DFT results

compound & symmetry & case & method & remark & result & measured \\
\hline
In$_2$AlSb$_3$ & I-4m2, #119 & biaxially strained by +1% in the (001) plane & DFT-PBEsol & without LO-TO splitting & highest Γ-point phonon frequency 299 cm⁻¹ & - \\
BaAg$_2$TiTe$_4$ & Cmm2, #35 & at 4 GPa & DFT-PBE & - & cell volume per atom 29.4 Å³/atom & - \\
ScAgS$_2$ & R3m, #160 & - & mBJ & - & computed E$_{gap}$ 1.93 eV & - \\
Ga$_3$NPAs & P3m1, #156 & biaxially strained by +2.4% in the (11-20) plane & PET-OMat-S (machine-learned potential) & - & strain energy per atom 10.18 meV per atom; average of the two in-plane principal stresses (tension taken as positive) 3.392 GPa & - \\
WMoSeTe$_3$ & P3m1, #156 & biaxially strained by -2.25% in the (0001) plane & DFT (LDA) & - & computed minimum direct band gap 0.930 eV & - \\
B$_2$NP & P3m1, #156 & - & GFN1-xTB (tight binding) & doubtful: it relaxed to a cell whose proportions differ from the given one's by over 8%; without LO-TO splitting & highest Γ-point phonon frequency 941 cm⁻¹ & - \\
RuCoPtSi$_6$ & Imm2, #44 & - & PET-OMat-S (machine-learned potential) & doubtful: it relaxed to a cell whose proportions differ from the given one's by over 8% & min. optical phonon freq. at Γ (imag. as negative) 82.91 cm⁻¹ & - \\
YNi$_9$Ga$_4$ & I4/mcm, #140 & - & DFT-PBE & - & cell volume per atom 13.2 Å³/atom & - \\
MnAl$_2$Te$_4$ & Fmm2, #42 & under biaxial strain of -2.4% in the (001) plane, other dimensions fixed & DFT-PBEsol & doubtful: the gap is so narrow that the bands may be inverted & reciprocal of the direction-averaged inverse hole effective mass 0.322 m₀ & - \\
TiTaGe$_2$Si$_2$ & F222, #22 & - & PET-MAD-S 1.6 (machine-learned potential) & - & cell volume per atom 15.0 Å³/atom & - \\
MoHf$_2$C$_3$ & P6$_3$mc, #186 & under uniaxial strain of +4.5% in the [11-20] direction, other dimensions fixed & PET-OMat-S (machine-learned potential) & - & strain energy per atom 20.62 meV per atom; axial stress under uniaxial loading (tensile positive) 9.779 GPa & - \\
HfPtS2Se2 & Pm & +3% shear strain between [010] and [100] & r2SCAN+rVV10 & - & min. optical phonon freq. at Γ (imag. as negative) 68.41 cm⁻¹ & - \\
cubic LaAlO$_3$ & Pm-3m, #221 & - & DFT-PBE & - & cell volume per atom 11.1 Å³/atom & volume 11.08 Å³/atom (diffraction) \\
Pb$_3$CdS$_4$ & R-3m, #166 & - & DFT-PBE & - & a-axis lattice constant 4.159 Å; cell length c 40.70 Å; ρ$_{calc}$ 7.046 g/cm³; ⟨d$_{NN}$⟩ 2.916 Å; d$_{min}$(Pb–first shell) 2.981 Å; longest center-to-vertex distance in the Pb coordination polyhedron 2.995 Å & - \\
Cu$_2$GaAlO$_4$ & P-3m1, #164 & - & WC & - & computed E$_{gap}$ 1.22 eV & CuAl0.5Ga0.5O2 (alloy, R-3m): band gap 2.84 eV (optical absorption) \\
HfZrSiGeO8 & I-4 & +2.25% shear strain between [110] and [001] & PBE0@PBE & - & computed E$_{gap}$ 6.86 eV & - \\
HfCrCN & P3m1, #156 & - & DFT-PBE & - & cell volume per atom 10.3 Å³/atom & - \\
Rb4PdPtC4 & C2/m & +1.5% shear strain between [010] and [100] & DFT-PBEsol & - & ⟨d$_{NN}$⟩ 2.150 Å; d$_{min}$(Rb–first shell) 3.116 Å; longest center-to-vertex distance in the Rb coordination polyhedron 3.897 Å & - \\
HfW$_2$TiO$_8$ & Pmmm, #47 & biaxially strained by -0.8% in the (010) plane & PET-OMat-S (machine-learned potential) & doubtful: it relaxed to a cell whose proportions differ from the given one's by over 8% & strain energy per atom 2.641 meV per atom; average of the two in-plane principal stresses (tension taken as positive) -4.561 GPa & - \\
CdCoF$_4$ & Cmmm, #65 & shear strain of +1.5% between the [001] and [100] directions & DFT-PBE & - & largest on-site spin moment 2.853 μB & - \\
Ge$_{11}$Si$_3$ & Cm, #8 & - & DFT-r2SCAN & - & cell volume per atom 22.2 Å³/atom & - \\
CoFePtNi & Pmmm, #47 & - & DFT-PBE & doubtful & density of states N(E) averaged over approximately E$_F$ ± 0.2 eV 0.730 states/eV per atom & - \\
ScIn$_3$O$_6$ & R3, #146 & biaxially strained by +3% in the (0001) plane & DFT-PBEsol & - & a-axis lattice constant 5.628 Å; cell length c 14.06 Å; ρ$_{calc}$ 6.268 g/cm³; ⟨d$_{NN}$⟩ 2.137 Å; d$_{min}$(In–first shell) 2.160 Å; longest center-to-vertex distance in the In coordination polyhedron 2.295 Å & - \\
ZrNbCSi & R3m, #160 & - & DFT-PBE & - & density of states N(E) averaged over approximately E$_F$ ± 0.2 eV 0.707 states/eV per atom; Fermi velocity averaged over the Fermi surface 3.409 10⁵ m/s & - \\